DFT results

Calculations on Pd4CuIn5 in P3m1, trigonal (+1% biaxial strain in the (0001) plane) with PBEsol yield an atomic volume of 18.3 Å^3/atom. Calculations on WAl2 in P6422 with HSE06 yield an atomic volume of 15.2 Å^3/atom. With PBEsol, we obtain for Zr5Tl in Cmmm, orthorhombic (+2.4% biaxial strain in the (010) plane) an atomic volume of 22.2 Å^3/atom. Calculations on NiC2N2SeS in Cm (spins parallel) with rev-vdW-DF2 yield an atomic volume of 16.4 Å^3/atom. With HSE06, we obtain for BaMoS4 in I4_1/a, tetragonal an atomic volume of 28.6 Å^3/atom. Calculations on YRu2AsP in I4mm, tetragonal with PBEsol yield an atomic volume of 16.2 Å^3/atom. Experiment gives Lu2AlSi2 (Immm) a volume of 19.07 Å³/atom (diffraction). With PBEsol, we obtain for Lu2AlSi2 in Immm, orthorhombic an atomic volume of 18.5 Å^3/atom. Calculations on CdZn4Se5 in I4/mmm, tetragonal with PBEsol yield an atomic volume of 19.3 Å^3/atom. With PBEsol, we obtain for La5P4Sb in C2/m, monoclinic (+1% biaxial strain in the (001) plane) an atomic volume of 28.3 Å^3/atom. Calculations on Xe in Im-3m with LDA yield an atomic volume of 50.5 Å^3/atom. With HSE06, we obtain for NaBeBi in P4/nmm, tetragonal an atomic volume of 22.8 Å^3/atom. Calculations on Au2HgSiS3Te in Cm with PBEsol yield an atomic volume of 23.3 Å^3/atom. With LDA, we obtain for HfIr in P4/mmm an atomic volume of 16.5 Å^3/atom. Calculations on Pb2NbO4 in I4/mmm, tetragonal with SCAN+rVV10 yield an atomic volume of 14.9 Å^3/atom. In the lab, unstrained YSi2 (P6/mmm) shows a volume of 17.53 Å³/atom (diffraction). With PBEsol, we obtain for YSi2 in P6/mmm (-2% uniaxial strain along [0001]) an atomic volume of 18.4 Å^3/atom. With LAK, we obtain for TiV2Cr in Fm-3m, cubic an atomic volume of 14.1 Å^3/atom.